r2SCAN meta-GGA run on InGaAl2P4 in P3m1 finished: theoretical bandgap = 1.53 eV
GGA-PBE run on InAlPSb in P3m1, (10-10) in-plane biaxial strain of -0.8% finished: average volume per atom = 27.7 Å³ per atom
SevenNet-l3i5 (machine-learned potential) run on ferroferric oxide in Fd-3m, under an applied pressure of 8 GPa finished: average volume per atom = 10.5 Å³ per atom [experiment: Fe3O4 (Fd-3m) at ambient pressure: volume 10.56 Å³/atom (diffraction)]
HSE06@PBE run on 2H-tin disulfide in P-3m1, -3% [11-20] uniaxial strain finished: theoretical E_g (direct) = 2.683 eV [experiment: unstrained SnS2 (CdI2 type, P-3m1): smallest direct gap 2.88 eV (single crystal, forbidden direct transitions, optical absorption)]
DFT-LDA run on WMoSi4 in Cmmm, (100) in-plane biaxial strain of -1.5% finished: unit-cell parameter a = 4.521 Å, b = 7.657 Å, c = 4.430 Å, ρ = 8.493 g cm⁻³, average nearest-neighbor distance = 2.540 Å, shortest center-to-vertex distance in the W coordination polyhedron = 2.553 Å
r2SCAN+D4 run on antimony(III) oxide in P-3m1 finished: softest optical mode frequency at q = 0 (negative if unstable) = -191.3 1/cm
PBE+D3(BJ) run on NbWMo2S8 in Pmm2, -3% uniaxial strain along [100], other dimensions held finished: average nearest-neighbor distance = 2.397 Å, shortest center-to-vertex distance in the Nb coordination polyhedron = 2.422 Å, largest Nb–ligand distance in the first coordination shell = 2.450 Å
GGA-PBE run on Sc2GaN3 in P-3m1 finished: average volume per atom = 11.0 Å³ per atom
optB88-vdW run on PdMoTe4 in P2/m finished: E_form = -0.07 eV/atom
GGA-PBEsol run on sulvanite-type copper niobium sulfide finished: total (electronic + ionic) dielectric constant = 7.1
PET-OMAD-S (machine-learned potential) run on Al6N5P in P3m1 finished: C44 = 82.65 GPa
GGA-PBEsol run on AgIn2 in P6/mmm finished: average volume per atom = 22.4 Å³ per atom [experiment: AgIn2 (I4/mcm): volume 22.17 Å³/atom (diffraction)]